Computed values

At the DFT-PBE level, IrCo$_3$GeSi$_3$ in R3 (pressurized to 7.5 GPa) (remark: without LO-TO splitting) shows a highest zone-center phonon frequency of 414 cm-1. At the DFT-PBEsol level, WO3 in Pm-3m (+0.8% biaxial strain in the (001) plane) (remark: without LO-TO splitting) shows a highest zone-center phonon frequency of 579 cm-1. According to PET-MAD-S 1.6 (machine-learned potential), ZnHgSeTe in P3m1 (remark: without LO-TO splitting) has a highest zone-center phonon frequency of 203 cm-1. At the EAM (force field) level, B2 W$_{0.5}$Mo$_{0.5}$ ((001) in-plane biaxial strain of +0.75%) (remark: without LO-TO splitting) shows a highest zone-center phonon frequency of 193 cm-1. At the DFT-PBEsol level, BaCaHf$_2$O$_6$ in Fm-3m (remark: without LO-TO splitting) shows a highest zone-center phonon frequency of 857 cm-1. At the PBE+D4 level, In$_3$P$_2$Sb in P3m1 (remark: without LO-TO splitting) shows a highest zone-center phonon frequency of 312 cm-1. As measured, In3P2Sb (alloy, F-43m) has a highest zone-centre phonon of 295 cm⁻¹ (film, room-temperature Raman scattering). At the PET-OMAD-S (machine-learned potential) level, beta-moly disilicide in P6$_2$22 ((0001) in-plane biaxial strain of +2.4%) (remark: without LO-TO splitting) shows a highest zone-center phonon frequency of 408 cm-1. Experiment gives unstrained MoSi2 (I4/mmm) a highest zone-centre phonon of 440 cm⁻¹ (Raman scattering). According to SevenNet-0 (machine-learned potential), B$_4$AlNAs$_4$ in R3m (remark: without LO-TO splitting) has a highest zone-center phonon frequency of 916 cm-1. At the PBE+D3 level, Cd2SSe in R3m (remark: without LO-TO splitting) shows a highest zone-center phonon frequency of 259 cm-1. According to SevenNet-l3i5 (machine-learned potential), PbSrTi$_2$O$_6$ in P4mm (remark: without LO-TO splitting) has a highest zone-center phonon frequency of 769 cm-1. At the SevenNet-0 (machine-learned potential) level, Pb$_3$Hg$_3$STe$_5$ in Pmmm (remark: without LO-TO splitting) shows a highest zone-center phonon frequency of 108 cm-1. At the MACE-MPA-0 (machine-learned potential) level, Ba$_2$PbZrO$_6$ in P4/mmm (remark: without LO-TO splitting) shows a highest zone-center phonon frequency of 677 cm-1.